At the r2SCAN+rVV10 level, Pd$_2$PtBi$_6$ [P-31m, trigonal] shows an electrons per atom (filled shells, Pd 4d) of 9.3, a band centre from the Fermi level (filled shells, Pd 4d) of -3.53 eV, an electrons per atom (filled shells, Pt 5d) of 9.0, a band centre from the Fermi level (filled shells, Pt 5d) of -3.43 eV, an electrons per atom (filled shells, Bi 6s) of 1.8 and a band centre from the Fermi level (filled shells, Bi 6s) of -10.94 eV.
According to DFT-r2SCAN, the palladium zinc boride Pd3ZnB [No. 65] has a unscreened plasma energy of free electrons of 4.64 eV, a least unscreened plasma energy over polarisations of 4.26 eV, a plasmonic quality −ε1/ε2 at 633 nm of 0.00, a sunlight absorbed by an opaque piece of 43 %, a daylight through a 10 nm film of 25 % and a width of hyperbolic range of 0.00 eV.
According to r2SCAN+rVV10, K$_3$Pr$_2$PmSe$_6$ [C2/m, monoclinic] has an electron mass (along b) of 0.47 m_e, an electron mass (along a) of 0.47 m_e and an electron mass (normal to the ab plane) of 0.71 m_e.
According to DFT-HSE06, RbKNa$_2$Br$_4$ [P2/m, monoclinic] has a computed band gap of 5.4 eV.
At the DFT-r2SCAN level, Sr2CeRhO6 [P21/c] shows an energy above hull of 25 meV/atom, a cohesive energy of 5.65 eV/atom and a density of 6.11 g/cm³.
At the DFT-r2SCAN level, LaPdCu$_2$Ga$_2$ [Cmmm, orthorhombic] shows an electrons per atom (filled shells, La 5d) of 2.2, a band centre from the Fermi level (filled shells, La 5d) of -2.45 eV, an electrons per atom (filled shells, La 4f) of 0.2, a band centre from the Fermi level (filled shells, La 4f) of -2.17 eV, an electrons per atom (filled shells, Pd 4d) of 9.3 and a band centre from the Fermi level (filled shells, Pd 4d) of -3.34 eV.
According to DFT-HSE06, ZnV$_2$O$_6$ [P-31m, trigonal] has a computed least direct gap of 2.87 eV and a computed band gap with spin-orbit coupling of 2.74 eV. As measured, ZnV2O6 (C2/m) has a smallest direct gap of 2.6 eV (powder, diffuse reflectance) and a band gap of 2.09 eV (powder, diffuse reflectance).
According to DFT-r2SCAN, Zr$_2$TiIr$_2$In$_3$ [Amm2, orthorhombic] has an interband ε2 (0.5 eV) of 37, an interband ε2 (0.75 eV) of 63, an interband ε2 (1 eV) of 52, an interband ε2 (1.25 eV) of 42, an interband ε2 (1.5 eV) of 37 and an interband ε2 (2 eV) of 29.
At the r2SCAN+rVV10 level, La4AuAsSe2 [P2/m] shows a unscreened plasma energy of free electrons of 2.17 eV, a least unscreened plasma energy over polarisations of 1.79 eV, a lowest plasmon of 11.52 eV, a sunlight absorbed by an opaque piece of 60 %, a daylight through a 10 nm film of 66 % and a width of hyperbolic range of 0.00 eV.
According to DFT-r2SCAN, SrAg$_3$Ga$_3$ [R-3m, rhombohedral] has a nearest neighbours (Ag–Ga) of 2.74 Å and a nearest neighbours (Sr–Ag) of 3.21 Å.
At the DFT-r2SCAN level, Ti$_2$Cu$_2$GeSiAs$_2$ [P-4m2, tetragonal] shows a nearest neighbours (Cu–As) of 2.50 Å, a nearest neighbours (Ge–Si) of 2.52 Å and a nearest neighbours (Ti–As) of 2.67 Å.
According to r2SCAN+rVV10, InGa$_2$Sb$_3$ [Cc, monoclinic] has an energy above hull of 7 meV/atom, a cohesive energy of 3.05 eV/atom, a density of 5.65 g/cm³ and a formation energy with spin-orbit coupling of -0.198 eV/atom.
According to r2SCAN+rVV10, Sr$_6$SbS$_4$ [Cmcm, orthorhombic] has a mean Bader basin volume (Sr) of 20.8 Å³, a mean Bader basin volume (Sb) of 57.8 Å³ and a mean Bader basin volume (S) of 36.3 Å³.
At the DFT-r2SCAN level, the 193Ir Mössbauer resonance in NiIr [R-3m, rhombohedral] shows an isomer shift against Ir metal (Ir) of 0.46 mm/s.
At the r2SCAN+rVV10 shifted to the HSE06 gap level, CsLiHgTe2 [I-4m2] shows a computed onset above band gap of 0.06 eV, an onset of direct absorption at 10 per μm of 2.43 eV, a direct absorption at 589 nm of 5.5 per μm and an efficiency of an ideal solar cell 0.5 μm thick by direct absorption of 29.5 %.
According to r2SCAN+rVV10 shifted to the HSE06 gap, C$_{13}$H$_{12}$N$_2$O$_5$ [P-1, triclinic] has a refractive index at long wavelengths of 1.85, an electronic permittivity of 3.42, a refractive index at 589 nm of 2.02, a birefringence at long wavelengths of 0.446, a birefringence at 589 nm of 0.680 and an onset of direct absorption at 1 per μm of 2.26 eV.